DFT results

formula	space group	case	method	remark	result	measured
Cs2F5Mn	P4/mmm	-	B1WC	not the ground state	max. atomic spin moment ms 3.727 μB	-
CsF6Os	R-3m	uniaxially strained by -0.5% along [1-100]	TPSS	-	max. atomic spin moment ms 1.408 μB	-
Cu2HfMnS4	I-42m	-	vdW-DF-C09	-	max. atomic spin moment ms 4.274 μB	-
NiO3Ti	R32	biaxial ε∥ = -4.5%, (0001) plane	DFT (PBEsol)	not the ground state	max. atomic spin moment ms 1.463 μB; elastic strain energy 40.60 meV atom⁻¹; ⟨σ∥⟩ (tension positive) -14.93 GPa	unstrained NiO3Ti (ilmenite, R-3): ordered moment = 2.25 μB (for Ni)
CoFe2Si	Fm-3m	-	BEEF-vdW	-	max. atomic spin moment ms 1.727 μB	-
HgO10V4	Amm2	constrained to the V4ZnO10 lattice	HSE06 hybrid DFT	-	max. atomic spin moment ms 0.759 μB	-
CaCr2Ga9	P6/mmm	-	DFT (PBE)	-	max. atomic spin moment ms 1.340 μB	-
monoclinic NaNiO2	-	biaxially strained by +1.5% in the (001) plane, cell otherwise fixed	r2SCAN meta-GGA	-	max. atomic spin moment ms 0.863 μB; elastic strain energy 4.485 meV atom⁻¹; ⟨σ∥⟩ (tension positive) 4.972 GPa	unstrained NaNiO2 (monoclinic Jahn-Teller distorted layered structure, C2/m): ordered moment = 1 μB (powder, for Ni, neutron diffraction)